Simulation summary

formula  space group  system  theory  remark  result  experiment
B2 platinum manganese  Pm-3m, #221  -  r²SCAN+rVV10  not the ground state  mean atomic volume 15 Å³/atom  MnPt (P4/mmm): volume = 13.79 Å³/atom (diffraction)
Pb2ZrSnO6  R3m, #160  -  SevenNet-l3i5 (machine-learned potential)  -  K0 114 GPa  -
Sc2In2Al3N7  Cm  -2.25% biaxial strain in the (001) plane  PBEsol  -  energy difference ΔE with respect to the unstrained lattice 15.80 meV per atom; half-trace of the in-plane stress tensor (compression negative) -10.96 GPa  -
GaAl2P3  Imm2  -  PBE  -  calculated band gap Eg 1.6 eV  -